Calculations on SiGeC4N8 (P-43m) with WC yield a formation energy per atom of 0.00 eV per atom.
With LAK, we obtain for a 2D slab of In6Te3Se2S (remark: doubtful: it includes the strain energy of another functional's geometry) a formation energy per atom of -0.59 eV per atom.
As measured, HZn2AsO5 (P-1) has a volume of 11.64 Å³/atom (diffraction). With r²SCAN, we obtain for HZn2AsO5 (P-1) an atomic volume of 11.6 Å^3/atom.
Measurements on K2SiF6 (Fm-3m) find an optical gap of 9.6 eV (powder, 7.3 K, exciton peak in synchrotron VUV luminescence excitation spectrum). Calculations on cubic K2SiF6 (Fm-3m) with GLLB-SC yield a computed E_gap of 13.73 eV.
Experiment gives the (110) surface of GaP (F-43m) an ionisation energy of 6.01 eV ((110) face). Calculations on the (110) surface of 3C-GaP (9.7-Å-thick slab) with r²SCAN yield an ionization potential of 5.58 eV.
With PBEsol, we obtain for the (100) surface of LiAgSe (P21) (12.3-Å-thick slab) a computed direct band gap of 1.360 eV.
With PBEsol, we obtain for the (001) surface of orthorhombic TiNiSi (7.0-Å-thick slab) a surface formation energy of 2.88 J m⁻².
When WO2 (P21/c) is measured, the work function is 4.95 eV. Calculations on the (001) surface of rutile WO2 (4.0-Å-thick slab) with PBEsol yield a vacuum work function of 3.21 eV.
In the lab, bulk ZrTiO4 (alloy, Pbcn) shows a band gap of 3.65 eV (diffuse reflectance at room temperature). Calculations on the (110) surface of ZrTiO4 (C2/m) (3.7-Å-thick slab) with r2SCAN+D3(BJ) yield a computed direct band gap of 4.283 eV.
With HSEsol, we obtain for ScInN2 (P4/mmm) a computed direct band gap of 2.061 eV.
With PBEsol, we obtain for P substituting for Si in diamond cubic Si (Fd-3m) (6.25% P) a lattice parameter a of 5.409 Å, an average distance from the impurity site to the 4 nearest atoms of 2.357 Å and a relative change in volume per atom of -1.425 %.
With HSEsol, we obtain for the (100) surface of HfNF (Pmn21) (8.3-Å-thick slab) a computed direct band gap of 2.949 eV.
With PBE, we obtain for the (010) surface of TiSiO4 (Cmmm) (12.7-Å-thick slab) a surface formation energy of 0.86 J m⁻².
With MACE-MPA-0 (machine-learned potential), we obtain for the (100) surface of Lu2Al2GeSi (Imm2) (5.9-Å-thick slab) (remark: doubtful: the cell's symmetry or starting geometry may have kept it from a lower structure) a surface formation energy of 0.94 J m⁻².
With PBE0@PBE, we obtain for a sheet of BaSrF2I2 an ionization potential of 7.84 eV.
Calculations on Sn3S2Se4 (Cm) with PBE+rVV10L yield a directional harmonic mean hole mass ⟨1/mh*⟩⁻¹ of 0.462 m_0.